At the HSE06 level, an orthorhombic silver gold sulfide Ag3AuS2(010) slab (Ibam) (film thickness 6.3 Å) shows a γ_surf of 0.16 J m⁻².

At the HSE06+D3(BJ) level, a Cl-on-Te substitution in tetradymite-type Bi2Se2Te (substituted fraction x = 1/7) shows a calculated widest DOS gap near the Fermi level EF of 1.086 eV and a calculated energy of the lowest unoccupied state relative to the highest occupied state of 0.000 eV. In the lab, undoped Bi2Se2Te (alloy, R-3m) shows a band gap of 0.25 eV (ARPES at 10-80 K).

According to r²SCAN+D3(BJ), a two-dimensional crystal of 4H-cadmium dibromide (1 monolayer) has an ionization energy of 7.59 eV.

At the r²SCAN+D3(BJ) level, a neutral native Pt interstitial in trigonal hafnium platinum selenide HfPt4Se10 (P-3m1) (45 atoms/cell) shows a density of states within about 0.4 eV of the Fermi energy of 0.170 states/eV per atom.